Crystal  Space group  Case  Theory  Remark  ΔEf [eV/atom]  lab value
K2 Mn1 O7 Se2  P4̄2₁m, No. 113  -  PBE+U  -  -1.61  -
Ag2BiSn  P-6m2  -  PET-MAD-S 1.6 (machine-learned potential)  -  0.20  -
Ag2 Cl6 Li1  P321, No. 150  -  GGA-PBEsol  -  -0.60  -
PtPN3  Amm2  -  DFT-LDA  doubtful: it relaxed to a cell whose proportions differ from the given one's by over 8%  -0.01  -
C1 Ge2 Sn1 Ti2  P3m1, No. 156  -  DFT-LDA  doubtful: it includes the strain energy of another functional's geometry  0.21  -
NaLaZr2O6  Pmma  Pmma order with 33% unlike pairs  GGA-PBE  -  -3.23  -
Cu1 K2 O7 V2  P4̄2₁m, No. 113  -  PBE+U  -  -2.18  -
β-Si₃N₄  -  -  PW91  doubtful: it includes the strain energy of another functional's geometry  -1.14  formation enthalpy = -828 kJ/mol (powder, 298.15 K, fluorine combustion calorimetry)
Se1 Te2 Zn3  I4̄m2, No. 119  -  MACE-MPA-0 (machine-learned potential)  -  -0.55  -
B2 Hf3  P6₃/mmc, No. 194  -  r²SCAN+SOC  doubtful: it includes the strain energy of another functional's geometry  -0.35  -
Ba1 Ca1 O6 Sn2  I4̄2m, No. 121  -  r²SCAN  -  -2.43  -
Pb4 S3 Sn1 Te2  I4mm, No. 107  -  DFT-LDA  doubtful: it includes the strain energy of another functional's geometry  -0.45  -
Cd5 Se2 Te3  I4̄m2, No. 119  -  PET-OMAD-S (machine-learned potential)  -  -0.44  -
HfTaGe2Si2  C2  -  rSCAN  doubtful: it includes the strain energy of another functional's geometry  -0.36  -
Co3Ni4Si4  P3m1  -  DFT-LDA  -  -0.53  -
Mg1 O3 Ti1  Cm, No. 8  -  GGA-PBEsol  -  -2.91  Mg1 O3 Ti1 (geikielite, R-3): formation enthalpy = -3.259 eV/atom